Q: What does r2SCAN+rVV10 give for a freestanding sheet of trigonal ScSiTe₃ (P-31m) (1L)?
A: The conduction band minimum below the vacuum level is 4.73 eV.

Q: What does PET-OMat-S (machine-learned potential) give for trigonal MoTa₂Ti₆ (P-3)?
A: The formation energy per atom is 0.01 eV atom⁻¹.

Task: estimate the hybrid DFT (HSE06) result for the (11-20) surface of In5NP2Sb2 (R3m) (6.3 Å film) (remark: doubtful: it includes the strain energy of another functional's geometry).
Answer: E_surf 0.38 J/m^2

Task: estimate the r2SCAN+D3(BJ) result for a neutral In vacancy (site 5 of 6) in In3NPSb (Cm) (36-atom cell).
Answer: electronic DOS in a window of about ±0.4 eV centered on the Fermi energy 0.127 states/eV per atom

Task: estimate the r2SCAN+SOC result for a (010)-oriented monoclinic InIr surface (C2/m) (t_film = 6.7 Å).
Answer: electronic DOS in a window of about ±0.2 eV centered on the Fermi energy 0.722 states/eV per atom

Measurements on Ni0.5Pt0.5 (alloy, Fm-3m) find an ordered moment of 0.28 μB (for Ni, magnetic diffuse neutron scattering).
Task: estimate the SOGGA result for L10 NiPt.
Answer: electronic DOS in a window of about ±0.4 eV centered on the Fermi energy 1.532 states/eV per atom, spin polarization ratio near the Fermi energy -35.16 % and largest on-site spin moment 0.722 μB

Task: estimate the DFT (r2SCAN) result for a (11-20)-oriented rhombohedral Ag₃Al₂Cu₂ surface (R3m) (t_film = 4.2 Å).
Answer: mean nearest-neighbor separation 2.591 Å, vertical distance between the film's topmost and bottommost nuclei 2.932 Å and shortest interatomic distance 2.324 Å

In experiments on PdSe (P42/mbc), the volume is 19.50 Å³/atom (153 K, diffraction).
Q: What does MACE-MPA-0 (machine-learned potential) give for tetragonal palladium(II) selenide (PdSe) (P4₂/mmc)?
A: The volume is 22.5 Å³ per atom.

Task: estimate the rVV10 result for L21 AlCu₂Sc (remark: doubtful: it includes the strain energy of another functional's geometry).
Answer: formation energy per atom -0.42 eV atom⁻¹

Task: estimate the PET-MAD-S 1.6 (machine-learned potential) result for monoclinic InPd₂Sb (P2₁/c).
Answer: formation energy per atom -0.50 eV atom⁻¹

Task: estimate the mTASK result for a freestanding sheet of gamma-palladium(II) chloride (P2₁/c) (2-layer slab).
Answer: calculated lowest direct band-gap energy E_dir 1.527 eV

Task: estimate the DFT (r2SCAN) result for a (001)-oriented orthorhombic MgPb₂S₃ surface (Immm) (t_film = 12.2 Å).
Answer: IP 4.77 eV

Task: estimate the r2SCAN+rVV10 result for triclinic B₄NbTa₂ (P1) (remark: doubtful: it includes the strain energy of another functional's geometry).
Answer: formation energy per atom -0.85 eV atom⁻¹

Q: What does r2SCAN+SOC give for trigonal AgSc₃Zn₈ (P3m1) (remark: doubtful: it includes the strain energy of another functional's geometry)?
A: The formation energy referenced to the P63/mmc phases of ScZn₂ and AgZn₂ is -30.94 meV/atom.

Task: estimate the DFT-PBEsol result for orthorhombic Hf₄O (Fdd2).
Answer: lowest Γ-point phonon frequency excluding acoustic modes (imaginary reported as negative) 74.73 cm⁻¹

Q: What does DFT-PBEsol give for trigonal Bi₂La₃S (P-3m1) (remark: without LO-TO splitting)?
A: The top zone-centre optical mode is 211 cm⁻¹.

Task: estimate the SevenNet-0 (machine-learned potential) result for Zr_{Ca} in calcium-intercalated graphite (C₆Ca) (1/8 substitution).
Answer: energy of substitution 1.74 eV

Task: estimate the WC result for Sn substituting for In (next to 3 As and 1 P) in In2Ga3PAs4 (Cm) (1 in 6) (remark: doubtful: it includes the strain energy of another functional's geometry).
Answer: energy of substitution 0.94 eV

Q: What does DFT-PBEsol give for the (100) surface of Ge2Si3 (C2/c) (8.7 Å film, hydrogen-capped)?
A: The IP is 4.98 eV.

Q: What does PBEsol+SOC give for rhombohedral MnNiSe₃ (R-3) (remark: not the ground state)?
A: The magnetization M is 0.42 Bohr magnetons per atom.

Q: What does DFT-PBEsol give for the (110) surface of Ti2FeCoSb2 (I-42d) (8.3 Å film)?
A: The vacuum work function is 4.25 eV.

Q: What does SevenNet-0 (machine-learned potential) give for neutral Al_{Pt} in tetragonal AlPtRh₂ (I-4m2) (supercell size: 32 atoms, reference: pure elements)?
A: The E_f is -1.50 eV.

Task: estimate the DFT (LDA) result for a neutral Au vacancy (next to 6 Ag and 7 Au) in PtAu8Ag6 (R-3) (30-atom cell).
Answer: electronic DOS in a window of about ±0.4 eV centered on the Fermi energy 0.282 states/eV per atom

Q: What does hybrid DFT (HSE06) give for a (10-10)-cut slab of As₂GaY₆ (thickness t ≈ 14 Å (ordered-cell indices), Sc substitution at the outermost Y sites)?
A: The calculated E_g is 0.00 eV.

Q: What does DFT-PBEsol give for monoclinic C₂CrFeNa₆O₁₄Si₂ (Pm) (remark: not the ground state)?
A: The volume is 11.5 Å³ per atom.

Q: What does DFT (r2SCAN) give for Ti substituting for Pt in L11 PtCu (R-3m) (1 in 16)?
A: The unit-cell parameter a is 2.723 Å, the c is 12.72 Å, the average distance from the impurity site to the 12 nearest atoms is 2.661 Å and the per-atom volume change ΔV/V_0 is 0.057 %.

Task: estimate the AM05 result for a (100)-oriented tetragonal AlCaPt surface (P4/nmm) (t_film = 8.4 Å) (remark: doubtful: it includes the strain energy of another functional's geometry).
Answer: E_surf 1.18 J/m^2

Task: estimate the hybrid DFT (HSE06) result for a (010)-oriented monoclinic AlGaSSe₂ surface (Cc) (t_film = 23.0 Å).
Answer: E_surf 0.33 J/m^2

Task: estimate the DFT-PBEsol result for tetragonal Ge₂NiPd₂Ru (P4₂/nmc).
Answer: electronic DOS in a window of about ±0.4 eV centered on the Fermi energy 0.780 states/eV per atom

Q: What does DFT-PBEsol give for neutral Ga_{Mn} in orthorhombic GaMg₂MnN₄ (Pmn2₁) (supercell size: 32 atoms, reference: pure elements)?
A: The E_f is 0.47 eV.

Task: estimate the r2SCAN+rVV10 result for Lu_{Sr} in scheelite strontium tungstate (with 10% lutetium) (remark: doubtful: differences from other cells or methods may come from unequal k-meshes, smearings or other settings).
Answer: largest on-site spin moment 0.086 μB

Q: What does DFT-PBEsol give for a neutral O interstitial in Zr8CN7 (P4/mmm) (32-atom cell, from the pure elements)?
A: The E_f is -0.02 eV.